Computed values

Compound  Functional  Compression modulus [GPa]  measured
uvarovite (Ca3Cr2Si3O12)  r2SCAN+D4  164  bulk modulus = 164.2 GPa (polycrystal, 300 K, X-ray compression)